compound; symmetry; case; observed; method; remark; result
indium monobismuthide(100) surface; P4/nmm; film thickness 5.0 Å; -; DFT (PBE); -; surface energy 0.28 J/m2
mercury(II) sulfate(100) surface; Pmn2_1; film thickness 16.4 Å; bulk HgSO4 (Pmn21): band gap = 4.13 eV (298 K, UV-Vis-NIR transmittance); DFT (PBE); -; computed electronic band gap 1.54 eV
tetragonal BiOCl; P4/nmm; -; volume = 18.59 Å³/atom (diffraction); PBE+D3(BJ); -; V/N 18.6 A^3/atom
InGaNAs; P3m1; -; -; SevenNet-0 (machine-learned potential); -; "elastic stiffness coefficient c11 35.74 GPa; elastic stiffness coefficient c12 40.39 GPa; elastic stiffness coefficient c13 47.59 GPa; elastic stiffness coefficient c33 97.95 GPa; elastic stiffness coefficient c44 12.41 GPa"
NaCl-type strontium monosulfide(001) surface; -; film thickness 14.8 Å; -; DFT-LDA; -; surface energy 0.51 J/m2
Pd2Ni3; -; (100) slab, ~7 Å thick ({211} of the parent cubic lattice), outermost Pd replaced by In; -; PW91; -; "mean density of states in a window of roughly ±0.2 eV centred on EF 1.399 states/eV per atom; spin polarisation of the electronic states near the Fermi level -59.70 %; maximum local spin moment 0.514 μ_B"
titanium orthosilicate(010) surface; Cmmm; film thickness 6.3 Å; -; HSE03; -; electron affinity (EA) 5.95 eV
InGaAl2N4; I-4; (100) surface, 11.4 Å film; -; DFT (PBEsol); -; "mean nearest-neighbor separation 1.882 angstrom; vertical distance between the film's topmost and bottommost nuclei 10.61 angstrom; minimum nearest-neighbour distance 1.465 angstrom"
WMo2Si6; C222; (001) surface, 6.6 Å film; -; DFT (r2SCAN); -; workfunction 4.24 eV
ordered HfS1.5Se0.5; Cm; ultrathin sheet, thickness 1 layer; -; PBE0@PBE; -; computed Eg^dir 2.594 eV
gallium mononitride; -; -; band gap = 3.4 eV (wurtzite, at Γ); vdW-DF-cx; -; "computed max. energy gap near EF 1.968 eV; computed energy gap between occupied and unoccupied states 1.968 eV"
ordered Sc0.8In0.2N(100) surface; C2/m; film thickness 9.2 Å; -; DFT (r2SCAN); -; workfunction 3.45 eV
chalcopyrite In0.5Ga0.5P(110) surface; -; film thickness 4.0 Å; -; SevenNet-l3i5 (machine-learned potential); -; surface energy 0.53 J/m2
4H-Au; P63/mmc; -; -; DFT (PBE); -; "mean density of states in a window of roughly ±0.2 eV centred on EF 0.286 states/eV per atom; avg. Fermi velocity vF 13.61 10⁵ m/s"
6R-tantalum disulphide; -; ultrathin sheet, thickness 1 layer; -; PBE+D3(BJ); -; mean density of states in a window of roughly ±0.2 eV centred on EF 0.489 states/eV per atom
ZnSnAsP; Cc; neutral O interstitial defect, 32-atom supercell, elemental reference states; -; DFT (PBEsol); -; E_f -1.45 eV
HfRh3(111) surface; Pm-3m; film thickness 4.5 Å; -; RPBE; doubtful: it includes the strain energy of another functional's geometry; surface energy 1.94 J/m2
ScTaGa2As2; F222; (110) surface, 8.8 Å film; -; DFT (PBEsol); -; "mean nearest-neighbor separation 2.583 angstrom; vertical distance between the film's topmost and bottommost nuclei 9.792 angstrom; minimum nearest-neighbour distance 2.442 angstrom"
rock salt indium(II) telluride; -; neutral Te vacancy, supercell of 32 atoms; -; DFT (PBEsol); -; "average outward displacement of the defect's nearest neighbors -0.272 angstrom; maximum host-atom displacement Δr_max 1.387 angstrom"
Ga4TeSe2S; P3m1; Pb substituting for Ga (site 2 of 4), 1 in 16; -; PET-OMat-S+D3(BJ) (machine-learned potential); -; ΔE_sub 1.38 eV
W3Mo2Ge4Si6; I4mm; As substituting for Ge (site 1 of 4), 25% As; -; DFT (PBE); -; "length of lattice vector a 3.272 angstrom; length of lattice vector c 40.51 angstrom; average distance from the dopant site to its 10 nearest neighbors 2.762 angstrom; ΔV_atom/V_atom 0.662 %"
ordered In0.8Ga0.2P(11-20) surface; R3m; film thickness 8.2 Å; -; PET-OMat-S (machine-learned potential); -; surface energy 0.56 J/m2
ordered Hf0.5Ti0.5O2(001) surface; P2/c; film thickness 10.2 Å; -; DFT (PBE); -; electron affinity (EA) 3.86 eV
ordered Hf0.5Zr0.5N(11-20) surface; P-6m2; film thickness 7.8 Å; -; DFT-LDA; -; computed electronic band gap 0.00 eV